DFT results

Ag8Ni in I4/mmm, +3% biaxial strain in the (001) plane by DFT (LDA) (remark: doubtful) => density of states within about 0.2 eV of the Fermi level 0.347 states/eV per atom
manganese monoselenide (MnSe) in P-3m1, -1% biaxial strain parallel to (0001) by r2SCAN+rVV10 => volume 24.1 Å³ per atom [measured: unstrained MnSe (P63mc): volume 24.70 Å³/atom (diffraction)]